{"compound": "Pb4GeSn3", "space_group": "Cmm2", "system": "+1.2% uniaxial strain along [001]", "method": "LDA", "average volume per atom [Å³/atom]": 36}
{"compound": "Na2PdH6", "space_group": "Fm-3m", "method": "PBEsol", "wavenumber of the lowest-lying optical phonon at the Brillouin zone centre (negative if imaginary) [1/cm]": 145.7, "relative permittivity ε_r (electronic contribution, averaged over directions)": 3.636, "orientationally averaged refractive index in the long-wavelength limit": 1.907, "linear birefringence (e-ray index minus o-ray index)": 0.000}
{"compound": "Mg2Hg2ZnSe5", "space_group": "R3m", "method": "PBEsol", "remark": "doubtful", "κ_l,avg (300 K) [W/m·K]": 1.729, "phonon thermal conductivity perpendicular to the c-axis at 300 K [W/m·K]": 2.177, "c-axis lattice thermal conductivity at 300 K [W/m·K]": 0.832, "isotropic average of the lattice thermal conductivity tensor at 300 K in the absence of isotopic disorder [W/m·K]": 1.754}
{"compound": "BeZn4Te5", "space_group": "R3m", "method": "PBEsol", "static k value": 11}
{"compound": "ZnAl2SiN4", "space_group": "I-42m", "system": "at the lattice parameters of ZnAl2GeN4", "method": "PET-MAD-S 1.6 (machine-learned potential)", "wavenumber of the lowest-lying optical phonon at the Brillouin zone centre (negative if imaginary) [1/cm]": 209.6}
{"compound": "1T-PtS2", "system": "external pressure of 1.5 GPa", "experiment": "PtS2 (P-3m1) at ambient pressure: volume 18.26 Å³/atom (diffraction)", "method": "SCAN+rVV10", "average volume per atom [Å³/atom]": 18}
{"compound": "MgHfSiO5", "space_group": "Cc", "system": "external pressure of 8 GPa", "method": "DSH", "computed bandgap energy [eV]": 8.1}
{"compound": "Ta4AlW5", "space_group": "P4/mmm", "system": "(001) biaxial strain, ε = -0.5%", "method": "r²SCAN", "strain along the (001) plane normal [%]": 0.486}